Simulation summary

| formula | system | theory | largest atomic spin magnetic moment [μB] | measured |
|---|---|---|---|---|
| ilmenite NiTiO₃ | R-3-type order, 25% pairs of dissimilar atoms | HSE06 | 1.713 | NiTiO3 (R-3): ordered moment 2.25 μB (for Ni) |